Calculated properties

- TaVRh6 [P4/mmm], Hf(Ta) defect, 1/4 substitution: r2SCAN meta-GGA density of states within about 0.4 eV of the Fermi energy 0.617 states/eV per atom
- BaZrO3 [R-3]: HSE06 hybrid DFT electron effective mass m* 0.50 m0
- L10 VIr [P4/mmm]: HSE06 hybrid DFT density of states within about 0.4 eV of the Fermi energy 0.779 states/eV per atom
- Au4In10Bi [P-1], neutral Au vacancy (site 1 of 2), 30-atom cell: DFT (PBEsol) density of states within about 0.4 eV of the Fermi energy 0.395 states/eV per atom
- MgLaNi2Ga2 [P-3m1], V(Mg)^{0} defect, 24-atom simulation cell: r2SCAN meta-GGA density of states within about 0.4 eV of the Fermi energy 0.613 states/eV per atom
- LiAlSi2O6 [C222], Al(i)^{0} defect, relative to the pure elements, supercell of 40 atoms: DFT-LDA (remark: doubtful: it includes the strain energy of another functional's geometry) energy of formation 3.16 eV
- Cu2O [Pn-3m]: HSE06 hybrid DFT computed width of the largest electronic gap close to EF 2.072 eV, computed HOMO-LUMO energy gap ΔEHL 2.072 eV [experimental value: band gap 2.17 eV (cuprite, single crystal, 1.2 K, optical absorption)]
- In2BiSbO8 [Immm]: r2SCAN meta-GGA formation energy referenced to the Cmmm phases of InBiO4 and InSbO4 2.507 meV per atom